Calculated properties

AlCu2Ag2 in Immm, +1.2% (100) biaxial strain / LDA / DOS within ~0.2 eV of E_F 0.271 states/eV per atom
BiRbO3 in Pm-3m, under uniaxial strain of -2.4% in the [110] direction, other dimensions fixed / PBE (remark: doubtful) / DOS within ~0.2 eV of E_F 0.513 states/eV per atom
Ta2RbO5 in Cmmm / SevenNet-0 (machine-learned potential) / Hill-averaged shear modulus G_H 84.97 GPa / Young's modulus E in the Hill approximation 217.4 GPa / highest Gamma-point phonon wavenumber of the calculated cell 483.0 1/cm / polycrystalline Poisson's ratio ν (Hill average) 0.279 / longitudinal wave velocity of the polycrystalline aggregate 5.770 km/s / polycrystalline shear wave velocity 3.194 km/s
Ga3PAs2 in Imm2 / r2SCAN+D3(BJ)-ATM / cell volume per atom 22 Å³ per atom
BiFeSrBaO6 in F-43m, under an applied pressure of 4 GPa / HSE06 (remark: not the ground state) / calculated band-gap energy 0.0 eV
GeSi2N4 in R3m, +2.4% biaxial strain in the (11-20) plane / HSE06@PBE / calculated band-gap energy 3.7 eV
TiSiC2 in R3m / PET-OMAD-S (machine-learned potential) / Hill-averaged shear modulus G_H 69.54 GPa / Young's modulus E in the Hill approximation 184.8 GPa / C11 318.8 GPa / C12 104.5 GPa / C13 106.0 GPa / C33 346.6 GPa
SnSi3 in R3m / SevenNet-0 (machine-learned potential) / incompressibility 62 GPa
MgCdS2 in R3m, +1.5% (0001) biaxial strain / PBEsol / calculated min. direct gap 1.686 eV
CuInSe2 in P-4m2, at 2 GPa / PBEsol (remark: doubtful: the k-mesh, or the interpolation on it, may be too coarse) / C44 28.37 GPa / polycrystalline Poisson's ratio ν (Hill average) 0.374 / longitudinal wave velocity of the polycrystalline aggregate 4.093 km/s / polycrystalline shear wave velocity 1.837 km/s / Debye temperature from elastic wave velocities 215.6 K [measured: CuInSe2 (I-42d) at ambient pressure: Poisson's ratio 0.35 (polycrystal, 295 K, from pulse-echo speeds of sound), Debye temperature 222 K (calorimetric, low-temperature heat capacity); CuInSe2 (diamond-like, I-42d) at ambient pressure: longitudinal speed of sound 3.77 km/s (literature experiment), transverse speed of sound 2.1 km/s (literature experiment)]
Ba2Mn2Sb3Bi in Immm, -1.5% (001) biaxial strain / PBE / highest spin magnetic moment among all atomic sites 3.761 Bohr magnetons / strain-induced change in total energy 3.504 meV/atom / mean in-plane stress (negative in compression) -1.197 GPa
MoS2, sheet, +1.2% biaxial strain in its plane / r2SCAN / direction-averaged hole mass m_h (harmonic mean) 2.038 m_e / strain-induced change in total energy 4.250 meV/atom / mean in-plane stress (σ_xx + σ_yy)/2 (negative in compression) 2.037 N/m
Zr2SrBaO6 in Pmm2, under uniaxial strain of +3% in the [001] direction, other dimensions fixed / PBEsol / strain-induced change in total energy 8.443 meV/atom / applied uniaxial stress (σ > 0 for tension) 5.578 GPa
TiAl in R-3m / SCAN (remark: doubtful: it includes the strain energy of another functional's geometry) / E_form -0.2 eV per atom [measured: TiAl (P4/mmm): formation enthalpy -75 kJ/mol (298 K)]
Ga2In2SSe3 in P3m1, under an applied pressure of 1 GPa / r2SCAN+D3(BJ) / cell volume per atom 25 Å³ per atom
Ga2BaSi2O8 in P-3 / SevenNet-l3i5 (machine-learned potential) / C44 25.10 GPa / polycrystalline Poisson's ratio ν (Hill average) 0.325 / longitudinal wave velocity of the polycrystalline aggregate 5.682 km/s / polycrystalline shear wave velocity 2.894 km/s / Debye temperature from elastic wave velocities 385.4 K
NbZrSnBaO6 in F-43m / PBE (remark: doubtful: it includes the strain energy of another functional's geometry) / E_form -2.5 eV per atom
AlGa4As5 in I-4, -2.4% (001) biaxial strain / GFN1-xTB (tight binding) / strain-induced change in total energy 7.479 meV/atom / mean in-plane stress (negative in compression) -2.219 GPa
Al2InGaO6 in P-3m1, -0.8% biaxial strain in the (0001) plane / PBE / unit-cell edge length a 3.167 Å / c lattice constant 12.03 Å / mass density 5.314 g cm⁻³ / average nearest-neighbor distance ⟨d_NN⟩ 1.928 Å / d_min(Ga–first shell) 2.077 Å / maximum first-shell Ga–neighbour separation r_max 2.077 Å
In3GaTe4, sheet, -1.5% biaxial strain in its plane / PBE (remark: doubtful) / EA 4.0 eV
Sn2CGe in R3m, -0.5% (10-10) biaxial strain / SevenNet-0 (machine-learned potential) / strain-induced change in total energy 0.285 meV/atom / mean in-plane stress (negative in compression) -0.414 GPa
Ti3ZrSi4 in Pmmm / PBEsol / cell volume per atom 15 Å³ per atom
Sr2OBr2 in Cmmm / PBEsol (remark: without LO-TO splitting) / top zone-centre optical mode 397 1/cm
Si4Ge3C in P-43m / PBEsol / Hill-averaged shear modulus G_H 61.32 GPa / Young's modulus E in the Hill approximation 151.4 GPa / C11 156.1 GPa / C12 64.56 GPa / C44 74.58 GPa